Simulation summary

HfTiNbSn [P4mm, no. 99] by DFT-r2SCAN → average volume per atom 19.5 Å3/atom
Zr<sub>3</sub>Ti<sub>3</sub>N [P1, no. 1] by DFT-r2SCAN → average volume per atom 18.1 Å3/atom
half-Heusler MgCuSb by DFT-r2SCAN → average volume per atom 19.7 Å3/atom; vs lab value: volume = 19.55 Å³/atom (diffraction)
SmN (samarium nitride) [Fm-3m, no. 225] by DFT-HSE06 (remark: doubtful: the run may have ended in a false, metastable or unconverged electronic or spin state) → average volume per atom 16.4 Å3/atom; vs lab value: volume = 15.89 Å³/atom (diffraction)
Ac<sub>4</sub>Se<sub>2</sub>TeSH<sub>4</sub> [C2/m, no. 12] by DFT-r2SCAN → average volume per atom 22.6 Å3/atom
Sc<sub>4</sub>BiTe<sub>3</sub> [Pmm2, no. 25] by PET-OMat-S (machine-learned potential) → average volume per atom 26.5 Å3/atom
La<sub>2</sub>OSe<sub>2</sub> [Cmcm, no. 63] by DFT-PBEsol → average volume per atom 23.9 Å3/atom
Nb<sub>2</sub>MoGe<sub>6</sub> [C222, no. 21] by DFT-r2SCAN → average volume per atom 15.8 Å3/atom
Nb2TiC3 [C2/m] by DFT-r2SCAN → average volume per atom 10.9 Å3/atom
Mg<sub>2</sub>Cd<sub>3</sub>Se<sub>2</sub>Te<sub>3</sub> [Imm2, no. 44] by DFT-PBEsol → average volume per atom 31.2 Å3/atom
Co<sub>2</sub>PdNi<sub>4</sub> [R3m, no. 160] by EAM (force field) → average volume per atom 11.7 Å3/atom
CdHg2Zn2S5 [Cm] by PET-OMat-S (machine-learned potential) → average volume per atom 23.9 Å3/atom
Ru<sub>2</sub>Ir<sub>2</sub>CuAl<sub>3</sub> [R-3m, no. 166] by PET-OMAD-S (machine-learned potential) → average volume per atom 13.1 Å3/atom
ordered MgSe<sub>0.75</sub>S<sub>0.25</sub> [P-43m, no. 215] by DFT-r2SCAN → average volume per atom 25.2 Å3/atom
Zr<sub>2</sub>Ni<sub>2</sub>GaSb [I-42d, no. 122] by DFT-PBEsol → average volume per atom 17.6 Å3/atom
PdTe<sub>5</sub> [P2/m, no. 10] by DFT-r2SCAN → average volume per atom 29.6 Å3/atom
Bi<sub>3</sub>Sb<sub>3</sub>S<sub>4</sub>Te<sub>5</sub> [P1, no. 1] by r2SCAN+D3(BJ) → average volume per atom 30.0 Å3/atom
rock-salt cadmium telluride by DFT-PBEsol → average volume per atom 27.1 Å3/atom; vs lab value: CdTe (F-43m): volume = 34.01 Å³/atom (diffraction)
Hf<sub>9</sub>Ta<sub>2</sub>NbO<sub>3</sub> [P-3m1, no. 164] by SevenNet-l3i5 (machine-learned potential) → average volume per atom 17.4 Å3/atom
Ir<sub>3</sub>Pt [R-3m, no. 166] by PET-MAD-S 1.6 (machine-learned potential) → average volume per atom 14.5 Å3/atom
Cu<sub>2</sub>In<sub>5</sub>GaP<sub>4</sub>S<sub>4</sub> [I-42m, no. 121] by PET-OMAD-S (machine-learned potential) → average volume per atom 22.4 Å3/atom
Sn<sub>3</sub>PbSSeTe<sub>2</sub> [I4mm, no. 107] by DFT-PBEsol → average volume per atom 28.8 Å3/atom
Ba<sub>6</sub>Ru<sub>2</sub>N<sub>6</sub>O [R-3, no. 148] by DFT-PBEsol → average volume per atom 20.7 Å3/atom
TiV2Ir [F-43m] by DFT-PBEsol → average volume per atom 13.6 Å3/atom